[GFN1-xTB (tight binding)] beta-Ga2O3 (space group C2/m), +1% biaxial strain in the (001) plane: volume = 11.3 Å³ per atom; vs lab value: unstrained Ga2O3 (C2/m): volume = 10.44 Å³/atom (273 K, diffraction)
[SCAN] SRO (space group P4/mbm, no. 127) (remark: doubtful): spin polarisation near the Fermi level = -97.68 %
[PBE] SnZnCdO4 (space group Imma, no. 74): volume = 13.6 Å³ per atom
[PBEsol] ordered RbTa0.5Nb0.5O3 (space group P4/mmm, no. 123): calculated band gap = 1.50 eV
[r2SCAN] AlY2BN4 (space group Cm, no. 8), at 10 GPa: longest distance from Y to its first shell of neighbours = 2.801 Å, change in volume = -8.130 %
[SCAN] Pt2TaY (space group Amm2, no. 38): density of states within about 0.2 eV of the Fermi level = 0.479 states/eV per atom, mean Fermi velocity = 4.115 10⁵ m/s
[PBE] titanium aluminide (space group P-6m2, no. 187), +2% biaxial strain in the (0001) plane: density of states within about 0.2 eV of the Fermi level = 1.362 states/eV per atom, mean Fermi velocity = 2.828 10⁵ m/s, energy relative to the unstrained cell = 7.057 meV/atom, mean in-plane stress, positive in tension = 3.422 GPa
[r2SCAN] VHf2TaC2 (space group Cm, no. 8), on the lattice of TaNb2VC2: density of states within about 0.2 eV of the Fermi level = 0.814 states/eV per atom
[PBE] cubic perovskite BiAlO3: Poisson's ratio (Hill average) = 0.246, longitudinal speed of sound in a polycrystal = 6.298 km/s, transverse speed of sound in a polycrystal = 3.656 km/s, elastic Debye temperature = 544.4 K
[r2SCAN] A15 trimolybdenum silicide: lattice constant a = 4.891 Å, density = 8.967 g/cm³, mean distance to the nearest neighbour = 2.518 Å; vs lab value: a = 4.89 Å (cubic), density = 8.97 g/cm³ (A15, X-ray)
[PET-OMAD-S (machine-learned potential)] cesium strontium bromide (space group Pnma, no. 62), -2.25% uniaxial strain along [010]: energy relative to the unstrained cell = 1.519 meV/atom, uniaxial stress, positive in tension = -0.553 GPa
[PET-OMat-S (machine-learned potential)] ordered Ga1.5Al0.5O3 (space group R3, no. 146), +2% biaxial strain in the (0001) plane: volume = 10.0 Å³ per atom
[MACE-MPA-0+D3(BJ) (machine-learned potential)] ordered Ga0.4In0.2Al0.4N (space group R3m, no. 160): lowest optical phonon at the zone centre (negative if imaginary) = 89.73 cm⁻¹
[PBEsol] Sc3In3AlN7 (space group Cm): hole mass (harmonic mean over directions) = 0.725 m_e
[r2SCAN] BiCdBaF (space group P4/nmm, no. 129): formation energy = -1.94 eV per atom
[PBEsol] Si3CGe2 (space group P3m1, no. 156): lattice constant a = 3.643 Å, lattice constant c = 9.113 Å, density = 3.828 g/cm³, mean distance to the nearest neighbour = 2.152 Å, shortest distance from C to its first shell of neighbours = 1.904 Å, longest distance from C to its first shell of neighbours = 1.904 Å